DFT results

[DFT (r2SCAN)] W3Mo5N8 (Cm): density of states within about 0.4 eV of the Fermi energy = 0.376 states/eV per atom
[DFT (PBE)] Mn₃SnN (R3̄m), +0.8% biaxial strain in the (0001) plane: density of states within about 0.4 eV of the Fermi energy = 0.674 states/eV per atom, highest spin moment of any atom = 2.364 Bohr magnetons, strain energy Es = 1.140 meV per atom, mean in-plane stress σ∥ (positive = tensile) = 1.966 GPa [expt.: unstrained Mn3SnN (Pm-3m): ordered moment = 2.5 μB (powder, for Mn, 250 K, neutron diffraction)]
[DFT (PBE)] La₃Ni₄Si₄ (Immm), +1% biaxial strain in the (001) plane, other dimensions held: density of states within about 0.4 eV of the Fermi energy = 0.790 states/eV per atom
[optB88-vdW+U] CuZnO₂ (P3m1), +3.38% shear strain between [1-100] and [0001]: density of states within about 0.4 eV of the Fermi energy = 0.626 states/eV per atom
[DFT (PBE)] NiAs₂ (nickel diarsenide) (Pa3̄), on the lattice of PtAs2: density of states within about 0.4 eV of the Fermi energy = 0.428 states/eV per atom, isotropic shear modulus μ (Hill approximation) = 39.55 GPa, Hill-averaged Young's modulus = 96.06 GPa, elastic tensor component C11 = 142.2 GPa, elastic tensor component C12 = 13.02 GPa, elastic tensor component C44 = 28.16 GPa
[DFT (PBEsol)] Ba4Mg2In2Si3Ge (Fmm2), -0.5% uniaxial strain along [001]: density of states within about 0.4 eV of the Fermi energy = 0.487 states/eV per atom, strain energy Es = 0.213 meV per atom, applied uniaxial stress (σ > 0 for tension) = -0.429 GPa
[WC] HfTi₂MoSi₈ (Pm): density of states within about 0.4 eV of the Fermi energy = 0.436 states/eV per atom
[SCAN] SnTe2 (Fd-3m): density of states within about 0.4 eV of the Fermi energy = 0.584 states/eV per atom
[rVV10] NbW₃S₈ (Pmm2): density of states within about 0.4 eV of the Fermi energy = 0.227 states/eV per atom
[optB88-vdW] TiSiGe (C2/m), +2.4% biaxial strain in the (001) plane: density of states within about 0.4 eV of the Fermi energy = 0.376 states/eV per atom
[SCAN] Mo₃TiSe₈ (Pmm2): density of states within about 0.4 eV of the Fermi energy = 0.294 states/eV per atom
[DFT (PBEsol)] CdMnSe₂ (R3̄m), +2.4% biaxial strain in the (0001) plane, other dimensions held: density of states within about 0.4 eV of the Fermi energy = 0.158 states/eV per atom, highest spin moment of any atom = 4.239 Bohr magnetons, strain energy Es = 10.77 meV per atom, mean in-plane stress σ∥ (positive = tensile) = 3.462 GPa
[revPBE] spinel MgTi₂O₄, at 2.5 GPa: density of states within about 0.4 eV of the Fermi energy = 0.575 states/eV per atom
[DFT (PBE)] NaCu3Ru2S6 (C2/m), +3.38% shear strain between [100] and [010]: density of states within about 0.4 eV of the Fermi energy = 0.526 states/eV per atom, strain energy Es = 0.504 meV per atom, σ_shear = 0.382 GPa
[DFT (r2SCAN)] HfZrTi₂Se₈ (Pmm2), +2% biaxial strain in the (001) plane, other dimensions held (remark: doubtful: the average over energy may be far from the value at the Fermi level itself, and can even change the other way): density of states within about 0.4 eV of the Fermi energy = 0.222 states/eV per atom
[LAK] PbSi₇C₄Ge₄ (P3m1), at 2.5 GPa: density of states within about 0.4 eV of the Fermi energy = 0.230 states/eV per atom
[RPBE] ScTaSbP (P-6m2), P-6m2 order with 35% unlike pairs: density of states within about 0.4 eV of the Fermi energy = 0.393 states/eV per atom
[optB88-vdW] Sc₂Bi₂AsCl (P3m1), on the lattice of Lu2Bi2AsCl: density of states within about 0.4 eV of the Fermi energy = 0.757 states/eV per atom
[DFT (PBE)] Ta₅Nb₃C₈ (R3m), +0.75% uniaxial strain along [0001]: density of states within about 0.4 eV of the Fermi energy = 0.344 states/eV per atom, strain energy Es = 0.856 meV per atom, applied uniaxial stress (σ > 0 for tension) = 3.278 GPa
[DFT-LDA] VWO₅ (Pmn2₁), +2.4% biaxial strain in the (001) plane, other dimensions held: density of states within about 0.4 eV of the Fermi energy = 0.208 states/eV per atom, spin polarization near the Fermi level = 66.72 %, highest spin moment of any atom = 0.795 Bohr magnetons
[optB88-vdW] Hf3AlC2 (P63/mmc), on the lattice of Ta3AlC2: density of states within about 0.4 eV of the Fermi energy = 0.278 states/eV per atom
[rev-vdW-DF2] simple cubic elemental silicon, started as R-3m: density of states within about 0.4 eV of the Fermi energy = 0.449 states/eV per atom, structural energy difference relative to the Pm3̄m form = 3.89 meV per atom
[DFT (PBE)] YFe₆Ga₆ (Immm), on the lattice of HfFe6Ga6: density of states within about 0.4 eV of the Fermi energy = 0.521 states/eV per atom, spin polarization near the Fermi level = -24.14 %, highest spin moment of any atom = 1.861 Bohr magnetons [expt.: unstrained YFe6Ga6 (alloy, I4/mmm): ordered moment = 1.68 μB (for Fe, 15 K, neutron powder diffraction)]
[DFT (PBE)] Co₃Ni₂Si₁₀ (Immm), +2.4% shear strain between [001] and [100] (remark: doubtful: the average over energy may be far from the value at the Fermi level itself, and can even change the other way): density of states within about 0.4 eV of the Fermi energy = 0.224 states/eV per atom